Task: estimate the LDA result for P on the Ge site (P(Ge)) in Sn2CGe (R3m) (14.3% P).
Answer: DOS near E_F (about ±0.4 eV) 0.166 states/eV per atom

Q: What does revTPSS give for a film, in (10-10) orientation, of CdTe (about 12 Å thick, with Se for the outermost Te)?
A: The calculated E_g (direct) is 1.393 eV.

Q: What does r2SCAN give for the (100) facet of LaAgSb2 (P4/nmm) (6.6 Å film)?
A: The DOS near E_F (about ±0.2 eV) is 0.515 states/eV per atom.

Q: What does HSE06@PBE give for a sheet of SnGeSe2 (P21/m) (2 layers)?
A: The CBM depth below vacuum is 3.80 eV.

Q: What does PBEsol give for ThOs2Si2 (I4/mmm)?
A: The V/N is 17.1 Å^3/atom.

Task: estimate the AM05 result for a neutral Ta vacancy in TaSi3C4 (P3m1) (32-atom cell, from the pure elements) (remark: doubtful: it includes the strain energy of another functional's geometry).
Answer: formation enthalpy 3.87 eV

Q: What does PBEsol give for the (11-20) facet of ScNbC2 (R-3m) (6.3 Å film) (remark: doubtful)?
A: The DOS near E_F (about ±0.2 eV) is 0.191 states/eV per atom.

Task: estimate the SevenNet-l3i5+D3(BJ) (machine-learned potential) result for Ba2ZrTiO6 (Fm-3m).
Answer: V/N 13.9 Å^3/atom

Task: estimate the r2SCAN result for SnGeSi6O16 (C2/m).
Answer: density ρ 5.022 g cm⁻³, average nearest-neighbor distance 1.788 Å, lattice constant a 11.99 Å, unit cell dimension b 5.560 Å, c-axis lattice parameter 8.531 Å and lattice parameter β (conventional cell) 134.3 degrees

Q: What does LDA give for the (11-20) facet of ordered Ge0.25Si0.75 (R3m) (9.7 Å film, hydrogen-capped)?
A: The VBM depth below vacuum is 4.71 eV.

When Co0.5Pd0.5 (alloy, Fm-3m) is measured, the ordered moment is 1.97 μB (for Co, magnetic diffuse neutron scattering).
Task: estimate the PBEsol result for CoPd (R-3m).
Answer: DOS near E_F (about ±0.4 eV) 1.180 states/eV per atom, DOS spin polarization near E_F -70.38 % and maximum local spin moment 1.891 Bohr magnetons

Task: estimate the PBEsol result for ordered Na0.25Li0.75H (Pm-3m).
Answer: density ρ 1.030 g cm⁻³, average nearest-neighbor distance 2.128 Å, lattice constant a 4.257 Å, avg. distance from Na to its 6 NNs 2.128 Å and avg. distance from Li to its 6 NNs 2.128 Å

Q: What does LDA give for Cd on the Mg site (Cd(Mg)) in half-Heusler MgCuSn (1 in 8) (remark: doubtful: it includes the strain energy of another functional's geometry)?
A: The substitution energy is 0.64 eV.

Task: estimate the HSE06@PBE result for a free-standing 2D crystal of ordered InSe0.5S0.5 (R3m) (2 layers) (remark: doubtful).
Answer: CBM depth below vacuum 4.61 eV

Q: What does r2SCAN give for AlGa2PAs2 (P1)?
A: The calculated band-gap energy is 1.73 eV.

Q: What does PBEsol give for the (0001) surface of MnFe2Ni9 (P-3m1) (6.1 Å film)?
A: The average nearest-neighbor distance is 2.448 Å, the vertical distance between the film's topmost and bottommost nuclei is 3.987 Å and the closest atom–atom distance is 2.448 Å.